compound, symmetry, case, theory, remark, volume [Å³/atom], experiment
perovskite Ti₃AlC, -, -, DFT (LDA), -, 13.9, -
pyrite-type SnO₂, -, -, SOGGA, -, 11.1, SnO2 (P42/mnm): volume = 11.92 Å³/atom (diffraction)
Mg₂LaAs₂, P3̄m1, -, hybrid DFT (HSE06), -, 24.0, -
MgSn₅, P6̄2m, uniaxial [0001] strain of +1.5%, OFR2, -, 25.5, -
MgPbF6, R-3, -, SevenNet-l3i5 (machine-learned potential), -, 15.1, volume = 13.88 Å³/atom (diffraction)
Ba4MgCd, P4/mmm, -, DFT (PBEsol), -, 45.0, -
SnAs, P6₃/mmc, -, WC, -, 23.8, -
KHg₂AlS₄, I222, at p = 0.5 GPa, r2SCAN+rVV10+SOC, -, 24.7, -
Ag2CuZn, P4mm, -, PET-MAD-S 1.6 (machine-learned potential), -, 15.0, -
NbWMoSi₆, Fmm2, -, DFT (LDA), -, 13.5, -
ZnSe, P3m1, -, vdW-DF-cx, -, 23.4, ZnSe (F-43m): volume = 22.55 Å³/atom (diffraction)
Sr₂TeI₂, P3̄m1, +2% (0001) biaxial strain, r2SCAN+rVV10, -, 43.0, -
PbCd₂SSe₂, P3̄m1, -, optB88-vdW, -, 24.5, -
Ru, -, uniaxial [11̄00] strain of +1%, AM05, -, 13.2, unstrained Ru (P63/mmc): volume = 13.57 Å³/atom (diffraction)
ZnRh2, Fd-3m, -, hybrid DFT (HSE06), -, 15.0, -
V₂MoCr, Fm3̄m, uniaxial [110] strain of +0.75%, DFT (PBEsol), -, 13.0, -
Ba2PbSrO4, Cmmm, -, hybrid DFT (HSE06), -, 19.3, -
Cs₂TeF₄Cl₂, I4/mmm, -, DFT (r2SCAN), -, 31.0, -
AuNO₂F₆, P2/m, -, r2SCAN+D3(BJ), doubtful, 12.9, -
AgNCO, P2₁/m, uniaxial [100] strain of -4.5%, HSE06+D3, -, 15.6, unstrained AgNCO (P21/m): volume = 14.89 Å³/atom (diffraction)
Mn2CoZn, P4mm, -0.75% biaxial strain in the (100) plane, DFT (r2SCAN), -, 13.4, -
RbLiSnCl₆, P312, at p = 1 GPa, PET-OMat-S (machine-learned potential), -, 29.3, -
AgTlI₂, I4/mcm, -, hybrid DFT (HSE06), -, 35.2, volume = 33.30 Å³/atom (diffraction)
Ba₂Ca₄HfO₈, I4/mmm, -, hybrid DFT (HSE06), -, 17.0, -
Ti₆Nb₂VZn₃, Cmmm, -, DFT (PBEsol), -, 15.6, -
Ti₂CoAl₃, R3̄m, at p = 2 GPa, DFT (PBEsol), -, 14.2, -
C15 NbCr₂, -, +0.5% (001) biaxial strain, r2SCAN+rVV10, -, 13.7, unstrained NbCr2 (Fd-3m): volume = 14.13 Å³/atom (diffraction)
rock-salt PbSe, -, uniaxial [111] strain of -1.2%, PET-OMAD-S (machine-learned potential), -, 28.4, "unstrained PbSe (Fm-3m): volume = 28.67 Å³/atom (298 K, diffraction)"
Ag3Tl3Te4Se2, C2/m, -, hybrid DFT (HSE06), -, 26.6, -
zinc-blende CdS, -, -, DFT (r2SCAN), -, 25.5, volume = 24.81 Å³/atom (diffraction)
ordered In₀.₈Al₀.₂N, I4̄m2, -, DFT (PBEsol), -, 14.3, -
Ru₄Zn₃NiP₄, P4̄3m, -, SevenNet-0 (machine-learned potential), -, 14.0, -